At the rev-vdW-DF2 level, tungsten molybdenum sulfide (W3MoS8) [#44] (remark: doubtful) shows an effective mass of electrons of 0.58 m_e.
At the N12 level, intermetallic MgTiIrAl [#216] shows a C44 of 117.4 GPa, a ν (Hill average) of 0.284, an aggregate compressional wave velocity V_P of 5.556 km/s, an aggregate shear-wave velocity V_S of 3.052 km/s and a Debye temperature (elastic) of 412.8 K.
At the EAM (force field) level, intermetallic FePt2Ni8 [#12] shows a bulk elastic modulus of 187 GPa.
According to PBEsol, a two-dimensional crystal of aluminium monoselenide (AlSe) (biaxial strain ε_∥ = +1%) has a calculated direct gap E_g,dir of 2.566 eV.
At the HSEsol level, intermetallic Y3Ru2Zn4 [#12] ((001) plane strained biaxially by +3%, remaining dimensions unchanged) shows a calculated energy gap of 0.00 eV.
According to LDA, UAsSe [I4/mmm] has a magnetization M of 0.63 μB per atom. Experimentally, UAsSe (P4/nmm) has a saturation moment per atom of 0.43 μB (4.2 K, spontaneous moment from easy-axis magnetisation).
According to PET-OMat-S (machine-learned potential), intermetallic TiTaIrNi5 [#25] has a G_Hill of 102.7 GPa, a VRH-averaged elastic modulus E of 265.8 GPa, a ν (Hill average) of 0.294, an aggregate compressional wave velocity V_P of 5.455 km/s, an aggregate shear-wave velocity V_S of 2.949 km/s and a Debye temperature (elastic) of 421.6 K.
According to AM05, YPt2Ge2 [I4/mmm] has a density of states within about 0.4 eV of the Fermi energy of 0.554 states/eV per atom.
At the r2SCAN level, MnB4 [Immm] (+1.5% shear strain between [001] and [100]) shows an average nearest-neighbor distance of 1.773 Å, a d_min(B–first shell) of 1.704 Å and a largest B–ligand distance in the first coordination shell of 2.196 Å.
According to PET-MAD-S 1.6 (machine-learned potential), intermetallic TaMoAuAl5 [#25] has a formation enthalpy of -0.35 eV atom⁻¹.
According to rVV10, NbPt2Se5Te [#156] has an average volume per atom of 23.4 Å³ per atom.
According to PBEsol+DMFT, Sc4Fe2O [I4/mmm] has a largest persistent d-electron local moment in the paramagnet of 1.328 μ_B, a largest equal-time local magnetic moment of any d shell of 2.121 μ_B and a ratio of the quasiparticle effective mass to the band mass of 2.378.
According to r2SCAN, AISe (AgInSe2) [#40] has an average volume per atom of 28.2 Å³ per atom. Experiment gives AgInSe2 (I-42d) a volume of 27.27 Å³/atom (diffraction).
At the HSE06 level, plutonium monoarsenide (PuAs) [#225] shows an average volume per atom of 25.8 Å³ per atom.
According to PET-OMAD-S+D3(BJ) (machine-learned potential), Ga2AsP [#26] has an average volume per atom of 20.7 Å³ per atom.
At the r2SCAN+D3(BJ) level, zinc selenate (ZnSeO4) [#88] (+1.5% axial strain along [100] at fixed cross-section) shows a median energy of optical transitions of 9.687 eV.
At the PET-OMat-S (machine-learned potential) level, Ga5NAs3Sb [R3m] shows an average volume per atom of 22.5 Å³ per atom.
At the PET-OMat-S (machine-learned potential) level, Ag2ZnGeSe3Te [Cm] shows a wavenumber of the lowest-lying optical phonon at the Brillouin zone centre (negative if imaginary) of 32.81 cm-1.
According to SOGGA, Y2TaCo2 [Immm] has a calculated energy gap of 0.00 eV.
At the PET-OMAD-S (machine-learned potential) level, intermetallic CaMg2Ir [#63] shows an average volume per atom of 21.6 Å³ per atom.
At the r2SCAN+SOC level, ThRhSb [F-43m] shows an effective mass of electrons of 0.36 m_e.
According to vdW-DF-C09, C24H12F6 [P-1] has a calculated energy gap of 1.70 eV.
According to B1WC, In3B2As5 [#44] has a calculated energy gap of 0.64 eV.
According to PET-OMAD-S (machine-learned potential), scandium zirconium nitride (Sc3Zr2N4) [#166] has a wavenumber of the lowest-lying optical phonon at the Brillouin zone centre (negative if imaginary) of 86.21 cm-1.